Simulation summary

DFT-PBE gives a substitutional S impurity at the N site (SN) in Sr2CN2Cl2 [C2/m, no. 12] (12.5% S substitution) a total spin magnetic moment of the cell of 1 μ_B and a maximum atom-resolved spin moment of 0.383 μ_B.
In the lab, HfCl4 (P2/c) shows a volume of 27.35 Å³/atom (diffraction). PBE+D3(BJ) predicts that hafnium tetrachloride [P2/c, no. 13] has an atomic volume of 27.3 Å³ per atom.
MACE-MPA-0 (machine-learned potential) gives Mg3P2O8 [R-3m, no. 166] a largest normal-mode wavenumber at the simulation cell's Brillouin-zone center of 1155 cm⁻¹.
HSE03 gives a two-dimensional crystal of ordered AlTe0.5Se0.5 [R3m, no. 160] (3-layer-thick film) (remark: doubtful) an EA of 3.52 eV.
SCAN gives a (0 0 1)-oriented ordered Sc0.6Al0.4N surface [Immm, no. 71] (d_slab = 22.8 Å) (remark: doubtful: it includes the strain energy of another functional's geometry) a γ_surf of 2.82 J m-2.
hybrid DFT (HSE06) gives a two-dimensional crystal of CeZrO2S2 [R3m, no. 160] (1L) (remark: doubtful) an E_vac − E_VBM of 7.96 eV.
DFT-PBE gives a (1 0 0)-oriented tetragonal yttrium oxychloride surface [P4/nmm, no. 129] (d_slab = 7.8 Å) a γ_surf of 0.63 J m-2.
When ZnTe (F-43m) is measured, the surface energy is 0.56 J/m² ((110) face, fracture energy, fracture experiments). DFT-PBEsol predicts that the (11-20) surface of wurtzite ZnTe [P63mc] (4.3 Å film) has a γ_surf of 0.27 J m-2.
DFT-PBEsol predicts that BaSrZrPbO6 [F-43m, no. 216] has a largest normal-mode wavenumber at the simulation cell's Brillouin-zone center of 767.6 cm⁻¹.
r2SCAN+D3(BJ) predicts that a substitutional Br impurity at the Cl site (BrCl) in NaO3Cl [P-1, no. 2] (1/6 substitution) has a calculated widest gap in the density of states around EF of 4.833 eV and a calculated gap between the highest occupied and lowest unoccupied levels of 4.833 eV.
rev-vdW-DF2 predicts that a two-dimensional crystal of PbSnO2 [P4mm, no. 99] (1L) (remark: doubtful) has an E_vac − E_VBM of 5.81 eV.
DFT (r2SCAN) predicts that a neutral Cu-on-Mo antisite (CuMo) in WMoCuAl5 [P4/mmm, no. 123] (32-atom supercell, elemental reference states) (remark: doubtful: it includes the strain energy of another functional's geometry) has a formation energy of 1.52 eV.